compound; space group; case; observed; method; remark; calculated band gap [eV]
silica; P6₂22, hexagonal; +1.5% uniaxial strain along [1-100]; unstrained SiO2 (amorphous, fused silica): band gap 9.0 eV (298 K); HSE06@PBE; -; 7.50
Sr₃ZrSn₂O₉; Pmm2, orthorhombic; -; -; DFT (PBEsol); -; 1.95
Mg4As2Te; P4/mmm; on the lattice of Mg4As2Se; -; DFT (PBEsol); -; 0.00
cadmium selenide; P6₃mc, hexagonal; -; "CdSe (phase not stated): band gap 1.8 eV (300 K, direct; wurtzite or zinc blende not distinguished)"; DFT (PBEsol); -; 0.48
zinc arsenide; Ia-3, cubic; -; Zn3As2 (tetragonal): band gap 0.93 eV (300 K); DFT (PBE); -; 0.00
TiNb₂MoN₄; P2/m, monoclinic; -; -; LAK; -; 0.00
monoclinic AlGaO3; C2/m; -; AlGaO3 (alloy, R-3c): band gap 6.45 eV (film, XPS energy-loss onset); HSE06@PBE; -; 5.17
cubic cadmium indium sulfide; -; -; band gap 2.3 eV (thiospinel, powder, UV-vis/NIR diffuse reflectance); WC; -; 0.86
Au₃AlGa₂S₃Se₃; Cm, monoclinic; -; -; r2SCAN meta-GGA; -; 0.00
BaCaMn₂Bi₄; P4mm, tetragonal; -; -; r2SCAN meta-GGA; not the ground state; 0.00
Sr₂MnSnO₆; I4/m, tetragonal; -; -; DFT (PBEsol); -; 0.76
SnGe₃TeSe₃; Pm, monoclinic; +0.8% biaxial strain in the (001) plane; -; optB86b-vdW; -; 0.68
PbFCl-type zirconium oxysulfide; -; +2% uniaxial strain along [110]; -; HSE06@PBE; -; 1.85
TeGeO₄; Cmmm, orthorhombic; -; -; DFT (PBE); -; 0.52
Cd4SiS6; Cc; +3% shear strain between [010] and [001]; unstrained Cd4SiS6 (monoclinic, Cc): band gap 2.75 eV; HSE06@PBE; -; 2.51
Bi₂SeTe₂; -; isolated sheet; -; LDA (VWN); -; 0.98